Calculated properties

crystal & space group & case & expt. & theory & remark & result \\
\hline
C2 In1 V1 & R3m, no. 160 & under biaxial strain of +4.5% in the (11$\bar{2}$0) plane & - & PBEsol & - & elastic strain energy 38.47 meV/atom; mean biaxial stress (tension positive) 10.10 GPa \\
ordered In$_{0.5}$Al$_{0.5}$P$_{0.5}$As$_{0.5}$ & R3m, no. 160 & - & - & SCAN & - & volume 24.1 Å^3/atom \\
Pt2 Th1 & Fd$\bar{3}$m, no. 227 & - & - & MACE-MPA-0 (machine-learned potential) & - & compression modulus 173 GPa \\
Fe4 Rh1 & R$\bar{3}$m, no. 166 & - & - & PET-OMat-S (machine-learned potential) & - & G$_{VRH}$ 74.13 GPa; VRH Young's modulus 185.0 GPa; C$_{11}$ 252.8 GPa; C$_{12}$ 33.24 GPa; C$_{13}$ 50.70 GPa; C$_{33}$ 338.9 GPa \\
TaWTi2N4 & P3m1 & +2.4% uniaxial strain along [0001], other dimensions held & - & PBEsol & - & theoretical VBM–CBM gap 0.00 eV \\
As1 B1 Ga1 Sb1 & R3m, no. 160 & at p = 7.5 GPa & - & LDA & - & volume 17.5 Å^3/atom \\
Ge1 In2 O7 Si1 & Cm, no. 8 & - & - & HSE06@PBE & - & theoretical VBM–CBM gap 3.96 eV \\
ordered CoSi$_{0.25}$Ge$_{0.75}$ & R3, no. 146 & under biaxial strain of +2% in the (0001) plane & - & PBE & - & relative change in the (0001) interplanar spacing -1.228 % \\
antifluorite Be$_{2}$C & - & - & volume 6.77 Å³/atom (diffraction) & CHGNet 0.3.0 (machine-learned potential) & - & volume 6.8 Å^3/atom \\
B20 NiSi & - & - & - & MACE-MPA-0 (machine-learned potential) & - & ΔE relative to Pnma 53.20 meV/atom \\
N2 Nb1 Zr1 & Imma, no. 74 & uniaxial strain ∥ [100]: +0.5% & - & r2SCAN & - & volume 11.4 Å^3/atom \\
MgPbS2 & Pmmn & -1% uniaxial strain along [100] & - & PBEsol & - & a 3.802 Å; cell length b 5.696 Å; cell length c 7.996 Å; mass per unit volume 5.670 g cm⁻³; ⟨d$_{NN}$⟩ 2.649 Å; shortest bond length from S to its first coordination sphere 2.579 Å \\
O6 Ru1 Sn1 Sr2 & P4/mbm, no. 127 & - & - & LAK & - & density of states within about 0.4 eV of the Fermi energy 0.159 states/eV per atom; electron spin polarization in an energy window around E$_{F}$ -96.59 %; largest local spin magnetic moment μ$_{spin}$ 1.411 μB \\
w-AlN & - & - & C13 99 GPa, C33 390 GPa (wurtzite, 300 K), C44 120 GPa (wurtzite, 300 K), Poisson's ratio 0.24 (ceramic, substrate material), Knoop hardness 11.8 GPa (ceramic), longitudinal speed of sound 10570 m/s & PBEsol & - & C$_{13}$ 105.9 GPa; C$_{33}$ 356.5 GPa; C$_{44}$ 112.0 GPa; ν$_{VRH}$ 0.251; estimated Vickers hardness (empirical correlation) 18.16 GPa; longitudinal wave velocity of the polycrystalline aggregate 10.54 km s⁻¹ \\
C2 Ge2 Hf1 Si3 & P3m1, no. 156 & - & - & PET-OMAD-S (machine-learned potential) & - & formation energy from the elements 0.04 eV/atom \\
Nb1 S4 W1 & P$\bar{6}$m2, no. 187 & in the unit cell of NbWSe$_{4}$ & - & optB86b-vdW & - & density of states within about 0.2 eV of the Fermi energy 0.487 states/eV per atom \\
In2NbSbO8 & Cm & - & - & MACE-MPA-0 (machine-learned potential) & - & lowest zone-center optical phonon frequency (negative if imaginary) -58.48 cm⁻¹ \\
Co3 Fe2 Ni3 & P4mm, no. 99 & - & - & SevenNet-0 (machine-learned potential) & - & lowest zone-center optical phonon frequency (negative if imaginary) 114.5 cm⁻¹ \\
Co2 Pd1 Pt1 & P4mm, no. 99 & under biaxial strain of -3.6% in the (110) plane & - & PBE & - & density of states within about 0.4 eV of the Fermi energy 1.236 states/eV per atom; electron spin polarization in an energy window around E$_{F}$ -65.91 %; largest local spin magnetic moment μ$_{spin}$ 1.932 μB; mean biaxial stress (tension positive) -11.69 GPa \\
ordered Ta$_{0.5}$Nb$_{0.5}$P & Imm2, no. 44 & - & - & PBEsol & doubtful: the k-mesh, or the interpolation on it, may be too coarse; without LO-TO splitting & top zone-centre optical mode 400 cm⁻¹ \\
gamma-CuTi-type ZrAg & - & under biaxial strain of -1% in the (100) plane & - & PET-OMAD-S (machine-learned potential) & - & elastic strain energy 1.021 meV/atom; mean biaxial stress (tension positive) -0.907 GPa \\
Cd1 Pb1 Te2 & R$\bar{3}$m, no. 166 & +1% equibiaxial strain in (0001), other strain components zero & - & PBE & - & ⟨d$_{NN}$⟩ 3.143 Å; shortest bond length from Pb to its first coordination sphere 3.279 Å; longest Pb–neighbour distance in the first coordination sphere 3.279 Å \\
ordered K$_{3}$Ta$_{0.5}$Nb$_{0.5}$O$_{8}$ & C2, no. 5 & under biaxial strain of -2% in the (001) plane & - & PBE & - & longest Ta–neighbour distance in the first coordination sphere 2.073 Å; relative change in the (001) interplanar spacing 1.925 % \\
ordered Hf$_{1.5}$Zr$_{1.5}$Al$_{3}$C$_{5}$ & P$\bar{3}$m1, no. 164 & - & - & PBE & - & density of states within about 0.4 eV of the Fermi energy 0.090 states/eV per atom \\
Bi1 Cl1 Se1 & Pnma, no. 62 & - & - & PBE+D3(BJ) & - & effective mass of electrons 0.34 m0 \\
wurtzite InN & P63mc & -3.6% biaxial strain in the (11-20) plane & - & PBEsol & - & lowest zone-center optical phonon frequency (negative if imaginary) 80.30 cm⁻¹ \\
tetragonal perovskite BaTiO$_{3}$ & - & uniaxial strain ∥ [110]: -1.2% & unstrained BaTiO3 (P4mm): volume 12.86 Å³/atom (diffraction) & PBEsol & - & volume 12.8 Å^3/atom \\
Ag1 Cr1 F6 Rb1 & Imma, no. 74 & - & - & PBE+U & - & net magnetization 0.31 μB/atom \\
spinel CdCr$_{2}$Se$_{4}$ & - & uniaxial strain ∥ [111]: -1% & - & PBE & - & largest local spin magnetic moment μ$_{spin}$ 2.996 μB; elastic strain energy 0.627 meV/atom; tension-positive uniaxial stress -0.840 GPa \\
BiSbSeTe2 & C2/m & C2/m order with 67% unlike pairs & - & PBE+D3(BJ) & - & mass per unit volume 7.217 g cm⁻³; ⟨d$_{NN}$⟩ 2.997 Å; a 19.80 Å; cell length b 4.236 Å; cell length c 7.351 Å; conventional unit-cell parameter β 97.03 deg \\
CuAu-ordered Ga2SbAs & P-4m2 & +1.6% biaxial strain in the (110) plane & - & PBE & without LO-TO splitting & top zone-centre optical mode 228 cm⁻¹ \\
O3 Sr1 Ti1 & R3m, no. 160 & - & O3 Sr1 Ti1 (perovskite): band gap 3.2 eV (indirect, approximate) & PBE0 & - & theoretical VBM–CBM gap 4.12 eV \\